Calculated properties

Measurements on Co2MnSi (Fm-3m) find a saturation moment per atom of 1.24 μB (bulk). With DFT-r2SCAN, we obtain for Heusler Co₂MnSi a net magnetization of 1.25 μB/atom.
Experiment gives unstrained Ni (fcc, Fm-3m) a saturation moment per atom of 0.6 μB. Calculations on hcp Ni (-1.6% biaxial strain parallel to (112̄0)) with DFT-PBE yield a net magnetization of 0.63 μB/atom.
Calculations on CrCd₂Ge₂ in Imm2 (with the lattice vectors of Hg₂CrGe₂) with BLYP yield a net magnetization of 0.80 μB/atom.
With DFT-HSE06, we obtain for a sheet of CuBrCl a net magnetization of 0.33 μB/atom.
With DFT-PBEsol, we obtain for CuCo in P2/m a net magnetization of 0.78 μB/atom.
Calculations on gamma′-Fe₄C with DFT-PBE yield a net magnetization of 1.64 μB/atom.
Calculations on WMn₃P₂As₂ in Pm with DFT-PBEsol yield a net magnetization of 0.69 μB/atom.
In experiments on Mn2Y2O7 (Fd-3m), the saturation moment per atom is 0.4818 μB (powder, 5 K, magnetization versus field). Calculations on Mn₂Y₂O₇ in Fd3̄m with vdW-DF-cx yield a net magnetization of 0.55 μB/atom.
Calculations on Ti₂CoMnO₆ in R3 with DFT-PBE (remark: not the ground state) yield a net magnetization of 0.73 μB/atom.
With DFT (LDA), we obtain for AlMo₄S₈ in F4̄3m a net magnetization of 0.00 μB/atom.
With DFT-PBE, we obtain for CdNiSe2 in R3m (+1.6% biaxial strain in the (0001) plane) a net magnetization of 0.28 μB/atom.
Calculations on Fe₄ZrY in F4̄3m with DFT-PBE yield a net magnetization of 0.99 μB/atom.